Computed values

formula & space group & system & theory & remark & calculated energy band gap [eV] & experiment \\
\hline
NiCu$_2$ & I4/mmm, #139 & +1.6% (001) biaxial strain, out-of-plane dimension fixed & PBE & - & 0.00 & - \\
ordered Mg$_{0.5}$Zn$_{0.5}$O & R3m, #160 & at p = 0.5 GPa & PBE0@PBE & - & 4.20 & Mg0.5Zn0.5O (alloy): band gap 4.5 eV (film, metastable solid solution) \\
Si$_3$C & P3m1, #156 & at p = 1.5 GPa & r2SCAN & - & 0.00 & - \\
ordered InSe$_{0.75}$S$_{0.25}$ & P3m1, #156 & under biaxial strain of +1% in the (0001) plane & PBE+D4 & - & 0.23 & - \\
LaMnSi$_2$ & Cmcm, #63 & -3% (100) biaxial strain, out-of-plane dimension fixed & LDA & - & 0.00 & - \\
Ruddlesden–Popper KLaTiO$_4$ & - & under biaxial strain of -0.8% in the (001) plane & HSE06 & - & 4.12 & unstrained KLaTiO4 (P4/nmm): band gap 4.09 eV (powder) \\
pyrite-type CdSe$_2$ & - & - & LDA & - & 0.46 & - \\
W$_2$MoO$_9$ & Cmmm, #65 & - & PBEsol & - & 0.19 & - \\
cubic NiO & - & under biaxial strain of +0.8% in the (110) plane & PBEsol & not the ground state & 0.00 & unstrained NiO (rocksalt (cubic), Fm-3m): band gap 4.3 eV \\
Yb & Im-3m, #229 & - & r²SCAN+D3(BJ) & 4f levels left out & 0.00 & Yb (Fm-3m): band gap 0 eV (a metal, no gap) \\
ordered Ga$_{0.5}$Al$_{0.5}$As & P3m1, #156 & under biaxial strain of -2.4% in the (0001) plane & HSEsol & - & 1.61 & - \\
Pb$_4$Sb$_2$S$_5$Te$_2$ & R-3m, #166 & uniaxial strain ∥ [1-100]: -1.6% & rev-vdW-DF2 & - & 0.22 & - \\